First-principles data

In experiments on unstrained PbTiO3 (P4mm), the volume is 12.62 Å³/atom (298 K, diffraction). According to DFT (LDA), tetragonal PbTiO3 (P4mm) (-0.8% biaxial strain in the (110) plane) has a volume of 12 Å³ per atom.

In the lab, BaFCl (P4/nmm) shows a volume of 23.56 Å³/atom (diffraction). According to DFT-PBE, zhangpeishanite (BaFCl) has a volume of 24 Å³ per atom.

In experiments on YTaO4 (P2/c), the volume is 12.21 Å³/atom (diffraction). At the DFT-PBEsol level, YTaO4 (Pmma) shows a volume of 22 Å³ per atom.

When unstrained LaAlO3 (Pm-3m) is measured, the volume is 11.08 Å³/atom (diffraction). According to PET-MAD-S 1.6 (machine-learned potential), cubic perovskite lanthanum aluminate (under biaxial strain of -1.5% in the (001) plane) has a volume of 11 Å³ per atom.

According to PET-OMat-S (machine-learned potential), ordered SnTe0.75Se0.25 (R3m, No. 160) has a volume of 32 Å³ per atom.

At the MACE-MPA-0 (machine-learned potential) level, ordered Ge0.5Si0.5O2 (I41md, No. 109) (ε_[110] = -0.5%, uniaxial) shows a volume of 9 Å³ per atom.

In experiments on Sn (Fd-3m), the volume is 34.19 Å³/atom (diffraction). At the DFT-PBE level, α-tin shows a volume of 37 Å³ per atom.

In experiments on Al4C3 (R-3m), the volume is 11.42 Å³/atom (diffraction). According to DFT (LDA), rhombohedral aluminum carbide has a volume of 11 Å³ per atom.

Experiment gives LaFeO3 (Pnma) a volume of 12.10 Å³/atom (50 K, diffraction). According to PET-OMat-S (machine-learned potential), rhombohedral LaFeO3 (R-3c) has a volume of 13 Å³ per atom.

Experiment gives unstrained Ru2B3 (P63/mmc) a volume of 9.36 Å³/atom (diffraction). According to DFT (LDA), Ru2B3 (P63/mmc, No. 194) (under biaxial strain of +2% in the (10-10) plane) has a volume of 9 Å³ per atom.

At the DFT (LDA) level, TiSiC2 (P63mc, No. 186) (under 8 GPa pressure) shows a volume of 11 Å³ per atom.

According to PET-OMat-S (machine-learned potential), Sc3In2N5 (Immm) (at 5 GPa) has a volume of 12 Å³ per atom.

In the lab, CaF2 (Fm-3m) shows a volume of 13.59 Å³/atom (298 K, diffraction). At the vdW-DF level, CaF2 (P4/mmm) shows a volume of 14 Å³ per atom.

At the DFT-PBE level, W3VSi8 (C2/m, No. 12) shows a volume of 13 Å³ per atom.

Experimentally, ZnO (P63mc) has a volume of 11.90 Å³/atom (293 K, diffraction). At the PBE+D3(BJ) level, zinc oxide (P42/mnm, No. 136) shows a volume of 13 Å³ per atom.

At the DFT-r2SCAN level, Ti3Nb2Cu5 (P3m1, No. 156) (under 10 GPa pressure) shows a volume of 14 Å³ per atom.

At the GFN1-xTB (tight binding) level, NbTi3O8 (P2/m, No. 10) (under biaxial strain of +1% in the (010) plane) shows a volume of 10 Å³ per atom.

According to PBE+D3(BJ), AuInCl4 (C2/m, No. 12) (under 1 GPa pressure) has a volume of 24 Å³ per atom.

At the DFT-PBE level, Pt3Cd3Sn2 (Pmm2) shows a volume of 21 Å³ per atom.

In experiments on GaAs (F-43m), the volume is 22.59 Å³/atom (diffraction). At the PBE+D3 level, zinc-blende GaAs (F-43m) shows a volume of 24 Å³ per atom.

At the PET-OMAD-S+D3(BJ) (machine-learned potential) level, 1T-HfSe2 (P-3m1) (-0.8% biaxial strain in the (0001) plane) shows a volume of 22 Å³ per atom.

According to DFT-PBE, LaAgLi (P-6m2) has a volume of 25 Å³ per atom.

In experiments on unstrained TiO2 (P42/mnm), the volume is 10.41 Å³/atom (diffraction). At the DFT-PBEsol level, titanium dioxide (P6422, No. 181) (under biaxial strain of -1% in the (0001) plane) shows a volume of 20 Å³ per atom.

At the PBE+U level, K2LiCr3F12 (R-3m, No. 166) shows a volume of 15 Å³ per atom.